Computed values

r²SCAN gives AlSbO4 (P2/c) a volume of 10.0 Å³ per atom.
r²SCAN predicts that SnAs2 (Pa-3, No. 205) has a net magnetic moment of 0.00 μB per atom.
r²SCAN gives Os9Ir (R3m) a cohesive energy of 8.00 eV/atom and a states at Fermi level of 0.57 per eV per atom.
GGA-PBE gives CaAl2Ge2 (P-3m1, No. 164) a density of 3.63 g/cm³, an energy above competing phases of -94 meV/atom, a cohesive energy of 3.64 eV/atom and a states at Fermi level of 0.12 per eV per atom.
HSE06 gives Ba2AcBiO6 (P21/c) a calculated band gap of 3.40 eV.
r2SCAN+U gives Ho2CoPa4O14 (C2) (remark: 4f moments left out) a net magnetic moment of 0.00 μB per atom.
r2SCAN+rVV10 gives Rb2SiCl6 (Fm-3m, No. 225) a formation energy of -1.86 eV per atom.
Experimentally, CrCl3 (monoclinic layered, C2/m) has an optical gap of 3.1 eV (optical transmission). HSE06 gives CrCl3 (R-3c, No. 167) a calculated least direct gap of 2.51 eV.
When CaFe2O4 (Pnma) is measured, the ordered moment is 4 μB (for Fe, 4.2 K). r²SCAN predicts that CaFe2O4 (R3m) has a largest atomic moment of 3.82 μB, a magnetisation of 0.69 T and a lead of parallel spins over the best other order of -145 meV per magnetic atom.
a learned potential, on a structure that the potential relaxed and DFT didn't predicts that TlLaSe2 (P4/mmm, No. 123) has a volume by a learned potential, on a structure that it relaxed and DFT didn't of 26.84 Å³ per atom, a formation energy by a learned potential, on a structure that it relaxed and DFT didn't of -1.428 eV per atom and an energy above rivals by a learned potential, on a structure that it relaxed and DFT didn't of 164 meV per atom.
PBEsol+U+V predicts that CsCuF3 (C2/c, No. 15) (element: Cu) has a mean U by linear response of 8.01 eV, a mean V to the ligands by linear response of 0.72 eV and a d share of the valence-band top by PBEsol+U+V of 18 %.
LDA gives Pb2HfTiO6 (R3m) (compare: mixture) a volume in LDA of 12.69 Å³ per atom and a formation energy in LDA of -2.708 eV per atom.
r²SCAN predicts that GdCuGa (Pnma, No. 62) has a net magnetic moment of 2.48 μB per atom.
r2SCAN+D4 gives Hg2P2Se6 (C2/c) a formation energy of -0.19 eV per atom.
As measured, SrZrO3 (Pnma) has a formation enthalpy of -1767.3 kJ/mol, or -3.6634 eV/atom (298 K). r²SCAN gives tetragonal SrZrO3 (I4/mcm) a formation energy of -3.58 eV per atom.
r2SCAN+U+rVV10 gives Li7V2O2Cl9 (C2/m) a calculated least direct gap of 1.18 eV.